First-principles data

hexagonal perovskite Nb₄Ba₅O₁₅ by r²SCAN -> average volume per atom 14.4 Å^3/atom; vs lab value: volume 14.28 Å³/atom (298 K, diffraction)